According to PBE+D3(BJ), BiIn2SbTe6 (R3m) (+2% biaxial strain in the (001) plane, other dimensions held) has an average nearest-neighbor distance of 3.023 Å, a shortest In–neighbor distance in the first coordination shell of 2.933 Å and a distance from indium to the furthest atom in its first coordination sphere of 3.166 Å. According to GGA-PBE, Nb2VN3 (niobium vanadium nitride) (P-6m2) has a ΔHf of -1.13 eV per atom. According to r²SCAN, InGa2AlO6 (R3) has a calculated minimum direct band gap of 3.615 eV. According to rev-vdW-DF2, tetragonal Ruddlesden-Popper Sr3Hf2O7 (remark: doubtful: it includes the strain energy of another functional's geometry) has a ΔHf of -3.51 eV per atom. At the LDA (VWN) level, Li3Ni3AgO8 (R-3m) shows a mean density of states in a window of roughly ±0.4 eV centred on EF of 0.537 states/eV per atom, a spin polarization near the Fermi level of 41.88 % and a maximum spin magnetic moment on a single atom of 0.563 Bohr magnetons. In experiments on CuSe (α, P63/mmc), the formation enthalpy is -39.5 kJ/mol, or -0.205 eV/atom (298.15 K, direct synthesis calorimetry). According to r²SCAN, CuSe (copper selenide) (P42/mmc) (remark: doubtful: it includes the strain energy of another functional's geometry) has a ΔHf of -0.13 eV per atom. At the PBEsol+U level, CuBF4 (Cmcm) (on the lattice of NaBF4) shows an electron effective mass of 0.61 m₀. At the SevenNet-0 (machine-learned potential) level, Pb2HfZrO6 (lead hafnium zirconium oxide) (I4/m) shows an average volume per atom of 14.4 Å³/atom. According to GGA-PBEsol, the Ni-Cu compound NiCu (Pm-3m) (remark: doubtful) has a mean density of states in a window of roughly ±0.2 eV centred on EF of 1.215 states/eV per atom and a spin polarization near the Fermi level of -44.37 %. According to revTPSS, Ba2Zr2N3F3 (P4mm) (under biaxial strain of -1.5% in the (001) plane) (remark: doubtful: the k-mesh, or the interpolation on it, may be too coarse) has a mean density of states in a window of roughly ±0.2 eV centred on EF of 0.129 states/eV per atom. At the GGA-PBEsol level, TaNb2N3 (tantalum niobium nitride) (Amm2) ([100] axis strained by +2%, remaining dimensions unchanged) shows a mean density of states in a window of roughly ±0.4 eV centred on EF of 0.196 states/eV per atom. According to GGA-PBE, ScInAl2N4 (scandium indium aluminum nitride) (P4/mmm) has a calculated bandgap energy of 0.42 eV. According to PBE+D3(BJ), GaBP2 (I212121) has a calculated bandgap energy of 0.91 eV. According to GGA-PBE, BeZnO2 (beryllium zinc oxide) (P3m1) has a calculated minimum direct band gap of 2.182 eV. At the optB86b-vdW level, PbVO3 (P4mm) (spins alternating (110) planes) shows a maximum spin magnetic moment on a single atom of 0.881 Bohr magnetons. In experiments on S (Fddd), the band gap is 2.65 eV (298 K). According to HSE06@PBE, S (P3221) has a calculated bandgap energy of 2.92 eV. In experiments on Ag (Fm-3m), the volume is 16.87 Å³/atom (diffraction). According to r²SCAN, Ag (R-3m) has an average volume per atom of 17.3 Å³/atom. At the DFT-LDA level, ordered Mg0.5Zn0.5Cl2 (P-4m2) (under uniaxial strain of -1% in the [110] direction) shows a strain energy per atom of 0.069 meV/atom and a stress along the uniaxial loading direction (positive for tension) of -0.097 GPa. At the r²SCAN+rVV10 level, PbGe3Se4 (Pm) (-1.5% biaxial strain in the (001) plane) shows an electron effective mass of 0.24 m₀. According to r²SCAN, AlGa2P3 (aluminum gallium phosphide) (P3m1) has a θD^el of 480.6 K. According to GGA-PBEsol, InAlC (indium aluminum carbide) (F-43m) has a ΔHf of 1.16 eV per atom. According to r²SCAN, ZrNbCSi (R3m) (remark: doubtful) has a lattice parameter c of 19.46 Å and a Zr-site bond length averaged over the 3 nearest neighbours of 2.296 Å. At the DFT-LDA level, ordered Si2.5Ge0.5N4 (Pm) shows a calculated minimum direct band gap of 4.112 eV. According to r²SCAN+D3(BJ), cubic In2Ge2O7 (at p = 6 GPa) has an electron effective mass of 0.24 m₀.